We ran vdW-DF2 on L12 GaFe₃ and found that its net magnetic moment μ is 1.73 Bohr magnetons per atom.
We ran DFT-LDA on HgMg3Te2Se2 (Cmm2) (remark: doubtful: it includes the strain energy of another functional's geometry) and found that its formation energy referenced to the P-43m phases of HgMg₃Se₄ and HgMg₃Te₄ is 14.17 meV/atom.
We ran DD-RSH-CAM on AgCuB₂S₄ (I-4) and found that its computed E_g is 3.35 eV.
We ran HSE06 hybrid DFT on NbSi₂ (niobium disilicide) (P2₁/m) and found that its volume is 14.8 Å³ per atom. In the lab, NbSi2 (P6222) shows a volume of 14.60 Å³/atom (diffraction).
We ran DFT-LDA on Ni₂In₃ (Immm) (remark: doubtful: it includes the strain energy of another functional's geometry) and found that its formation enthalpy is 0.02 eV atom⁻¹. In the lab, Ni2In3 (P-3m1) shows a formation enthalpy of -103.6 kJ/mol (298.15 K, experimental value quoted from Schmid).
We ran DFT (PBEsol) on orthorhombic CsSnBr3 (Pnma) and found that its computed minimum vertical band gap is 2.394 eV.
When GaInS₂ (Ima2) is calculated with r2SCAN meta-GGA, the mean electronic dielectric constant ε_∞ is 8.339 and the mean long-wavelength refractive index is 2.888.
We ran rev-vdW-DF2 on AlGeSe (R-3m) (remark: without LO-TO splitting) and found that its highest-frequency Γ mode without LO–TO splitting is 402 1/cm.
When SrBaSe₂O₈ (R-3) is calculated with r²SCAN+D3(BJ), the volume is 15.5 Å³ per atom.
We ran r²SCAN+rVV10 on TiHfSe₂Te₂ (P3m1) (+2% biaxial (0001) strain at constant perpendicular cell length) and found that its DOS within ~0.2 eV of E_F is 0.243 states/eV per atom, its elastic strain energy is 7.524 meV/atom and its average in-plane stress (σ_xx + σ_yy)/2 (tensile > 0) is 2.192 GPa.
When CdAgLiSiSe₃Te (P1) is calculated with MACE-MPA-0 (machine-learned potential), the bulk modulus K is 33 GPa.
We ran PET-OMat-S (machine-learned potential) on Sn₃Ge₂Si₃ (P3m1) and found that its volume is 26.8 Å³ per atom.